NbScS2Se2 in P3m1 by PBE+D3(BJ) → formation energy -1.08 eV/atom
Pd, -3% biaxial strain parallel to (110), zero out-of-plane strain by PET-OMAD-S (machine-learned potential) → strain energy per atom 39.41 meV atom⁻¹, mean in-plane stress σ_∥ (positive = tensile) -15.54 GPa
AuCu3-type Bi3La by AM05 → density of states within about 0.2 eV of the Fermi energy 0.553 states/eV per atom
cubic perovskite TiBaO3, uniaxially strained by +3% along [111] by DFT (PBEsol) → strain energy per atom 10.42 meV atom⁻¹, uniaxial stress (tension positive) 8.776 GPa
TiSiO4 in Pmma by DFT (PBEsol) (remark: doubtful) → hole conductivity effective mass (directional harmonic mean) 1.273 m_0
tungsten molybdenum sulfide (WMo3S8) in Pmm2, fixed WMo3Se8 cell by rev-vdW-DF2 → mean nearest-neighbor separation 2.444 Å, average S-site bond length (3 nearest neighbors) 2.446 Å
MnGeN2 in P3m1, (0001) in-plane biaxial strain of -2% by DFT (LDA) (remark: not the ground state) → total magnetic moment per atom 0.48 μB/atom
BiSb2S3 in P3m1 by PBE+D3(BJ) → volume per atom 25.3 Å³/atom
Ge5Si3 in P3m1, uniaxially strained by -3.6% along [0001] by Tersoff (force field) → volume per atom 21.1 Å³/atom
LiCaCrF6 in P-31c, +4.5% shear strain between [1-100] and [0001] by DFT (PBEsol) → total magnetic moment per atom 0.33 μB/atom
aluminum indium phosphide (AlIn3P4) in P-43m by MS2 → calculated band-gap energy 1.71 eV [expt.: AlIn3P4 (alloy, P63mc): band gap 2.05 eV (nanostructure, 300 K, cathodoluminescence)]
Zr2GeSiO8 in I-4, uniaxially strained by -3.6% along [001] by MACE-MPA-0 (machine-learned potential) → volume per atom 10.4 Å³/atom
indium gallium aluminum nitride (In3GaAlN5) in R3m by PET-OMat-S (machine-learned potential) → formation energy -0.28 eV/atom
Pt6GeSi2 in P31m, (0001) in-plane biaxial strain of +2.25% by WC (remark: doubtful: the cell's symmetry or starting geometry may have kept it from a lower structure) → density of states within about 0.2 eV of the Fermi energy 0.183 states/eV per atom
CoPtCu2 intermetallic in P2/m by DFT (PBE) → ρ 12.31 g/cm^3, mean nearest-neighbor separation 2.605 Å, unit-cell parameter a 4.477 Å, cell length b 2.666 Å, lattice constant c 4.548 Å, conventional unit cell angle β 108.7 deg
ScGe2SbTe5 in P3m1, (0001) in-plane biaxial strain of -0.5% by rev-vdW-DF2 → volume per atom 29.0 Å³/atom
yttrium aluminum nitride (YAl5N6) in P-3m1, under an applied pressure of 12 GPa by rev-vdW-DF2 (remark: doubtful: the gap is so narrow that the bands may be crossed or inverted) → calculated band-gap energy 0.10 eV
Ge3Si3N8 in P-6 by DFT (r2SCAN) → electron effective mass 0.36 m_0
zirconium tungsten carbide (ZrWC2) in P-6m2, +2.4% biaxial strain parallel to (0001), zero out-of-plane strain by DFT (PBEsol) → mean nearest-neighbor separation 2.262 Å, shortest Zr–neighbor distance in the first coordination shell 2.392 Å, distance from zirconium to the furthest atom in its first coordination sphere 2.392 Å
TiW in Pm-3m by DFT (PBEsol) → volume per atom 15.5 Å³/atom
lithium iron nitride (LiFeN) in P63mc, uniaxially strained by +1.5% along [0001], zero transverse strain by DFT (PBEsol) → strain energy per atom 0.569 meV atom⁻¹, uniaxial stress (tension positive) 1.469 GPa
Nb2BiTaLi4O12 in R3, uniaxially strained by -3% along [0001] by PBE0@PBE → calculated lowest direct band-gap energy E_dir 4.551 eV
zirconium chromium nitride (ZrCrN2) in P-3m1 by MS2 (remark: not the ground state) → total magnetic moment per atom 0.60 μB/atom
alpha-Ga2O3 in R-3c, +1.2% uniaxial strain along [0001] by DFT (PBE) → strain energy per atom 1.140 meV atom⁻¹, uniaxial stress (tension positive) 3.234 GPa
GeSiO4 in Pmn21, +2.4% biaxial strain parallel to (001), zero out-of-plane strain by DFT (PBE) → calculated band-gap energy 2.11 eV
Fe2Co3PtNi6 in Pm, -1% biaxial strain in the (010) plane by SevenNet-0 (machine-learned potential) → strain energy per atom 1.211 meV atom⁻¹, mean in-plane stress σ_∥ (positive = tensile) -1.732 GPa
titanium silicide (TiSi) in Cmmm by DFT (r2SCAN) → volume per atom 14.4 Å³/atom
defect chalcopyrite Ga2HgS4 in I-4, (001) in-plane biaxial strain of +1.5% by MACE-MPA-0 (machine-learned potential) → strain energy per atom 1.353 meV atom⁻¹, mean in-plane stress σ_∥ (positive = tensile) 0.585 GPa
Fe2CoPd intermetallic in P4/mmm by EAM (force field) → bulk modulus B_0 157 GPa
cerium boride (CeB6) in Pm-3m, uniaxially strained by -0.5% along [111] by SevenNet-l3i5 (machine-learned potential) → lowest ω_opt(Γ) (< 0 if imaginary) 149.4 cm^-1
ZnHgSTe in R3m by Stillinger-Weber (force field) (remark: without LO-TO splitting) → highest phonon wavenumber at q = 0 (without LO–TO splitting) 415 cm^-1
tantalum molybdenum carbide (TaMoC2) in R-3m, under an applied pressure of 9 GPa by CHGNet 0.3.0 (machine-learned potential) → volume per atom 10.5 Å³/atom